First-principles data

AlGa6P2As5 [R3m, rhombohedral], -1% axial strain in the [0001] direction by LDA => calculated minimum direct energy gap 0.788 eV
rhombohedral cesium triiodogermanate, +0.5% isotropic strain within the (11-20) plane by GGA-PBEsol => calculated minimum direct energy gap 0.775 eV [observed: unstrained CsGeI3 (R3m): band gap 1.6 eV]
GaIn3Cu4O8 [P2/m, monoclinic], uniaxial ε_[100] = +3%, ε⊥ = 0 by GGA-PBEsol => calculated minimum direct energy gap 0.393 eV
ordered AlAs0.5Sb0.5 [R3m, rhombohedral] by r²SCAN => calculated minimum direct energy gap 0.785 eV
PtK2C2 [P-3m1, trigonal], uniaxial ε_[11-20] = +3%, ε⊥ = 0 by HSE06@PBE => calculated minimum direct energy gap 1.672 eV
gallium monotelluride, two-dimensional structure by GGA-PBE => calculated minimum direct energy gap 1.473 eV
ice VIII (H2O) [I41/amd], +1% biaxial strain in the (001) plane, other dimensions held by GW (G0W0 from PBE) => calculated minimum direct energy gap 8.838 eV [observed: unstrained H2O (ice, P63/mmc): optical gap 7.4 eV (ultraviolet absorption edge)]
Li4PCl [R-3m, rhombohedral], ε_biax = -4.5% in the (0001) plane, all other strains zero by GW (G0W0 from PBE) => calculated minimum direct energy gap 1.783 eV
Bi2Se3, sheet, +3% biaxial strain in its plane by GLLB-SC => calculated minimum direct energy gap 1.909 eV
SnPb6Se7 [R-3, rhombohedral] by HSE03 => calculated minimum direct energy gap 0.340 eV
ReMo2NbS8 [Imm2, orthorhombic], +0.75% isotropic strain within the (010) plane by GFN1-xTB (tight binding) => calculated minimum direct energy gap 0.983 eV
sphalerite zinc telluride by LAK => calculated minimum direct energy gap 1.747 eV [observed: band gap 2.26 eV (cubic, 300 K)]
LiBSe2 [P3m1, trigonal] by r2SCAN0 => calculated minimum direct energy gap 1.701 eV
cubic perovskite barium zirconium oxide, -1.5% isotropic strain within the (001) plane by GW (G0W0 from PBEsol) => calculated minimum direct energy gap 4.982 eV [observed: unstrained BaZrO3 (cubic perovskite, Pm-3m): smallest direct gap 4.89 eV (UV-visible transmittance)]
BaNi2As2O8 [R-3] by GGA-PBEsol => calculated minimum direct energy gap 1.572 eV
SbAsV2O8 [P1, triclinic] by HSEsol => calculated minimum direct energy gap 2.296 eV